Computed values

We ran LDA (VWN) on MgYAlPb2 (space group #156) and found that its calculated band gap is 0.00 eV. When GaAlS2Se (space group #8) (+1% (100) biaxial strain) is calculated with HSE12, the calculated band gap is 3.28 eV. When Ga3P3Te4Se2 (space group P-1) is calculated with HSE06, the calculated band gap is 0.00 eV. We ran PBEsol on Cu2HgSiSTe2Se (space group #8) (applied [001]–[010] shear of +3.6%) and found that its calculated band gap is 0.00 eV. When ordered In0.25Ga0.75N (space group #38) (+1% (001) biaxial strain) is calculated with DD-r2SCANH, the calculated band gap is 2.00 eV. In the lab, In0.25Ga0.75N (alloy, P63mc) shows a band gap of 2.55 eV (film, 105 nm, 295 K, optical transmission). We ran HSEsol on MgIr3 (space group #44) (-1.5% (001) biaxial strain) and found that its calculated band gap is 0.00 eV. We ran CAM-B3LYP on ordered Rb0.5K0.5F (space group #166) and found that its calculated band gap is 10.93 eV. When Lu4O4HF3 (space group #6) is calculated with mBJ, the calculated band gap is 6.71 eV. When BiSbV2O8 (space group #3) (+1.5% (100) biaxial strain) is calculated with LDA, the calculated band gap is 2.54 eV. We ran HSE06 on β-ZrMo2O8 (-2.4% [010] uniaxial strain, lateral dimensions fixed) and found that its calculated band gap is 4.38 eV. When K2TeBr6 (space group #87) (with the lattice vectors of Rb2TeBr6) is calculated with evGW@r2SCAN, the calculated band gap is 4.34 eV. In the lab, unstrained K2TeBr6 (P21/c) shows an optical gap of 2.17 eV (optical). We ran HSE06 on Ba4N2ClI (space group #166) and found that its calculated band gap is 1.98 eV. We ran HSE06 on MgSnPAs (space group I212121) and found that its calculated band gap is 1.67 eV. We ran evGW0@r2SCAN on Cd2HgZnS4 (space group #160) (+3% [1-100] uniaxial strain) and found that its calculated band gap is 1.48 eV. When wurtzite BP (-3% biaxial (0001) strain at constant perpendicular cell length) is calculated with HSE06, the calculated band gap is 1.34 eV. In experiments on unstrained BP (F-43m), the band gap is 2.02 eV. We ran rVV10 on Sn2Pb2S2TeSe (space group #6) (-1.2% [100] uniaxial strain) and found that its calculated band gap is 0.61 eV.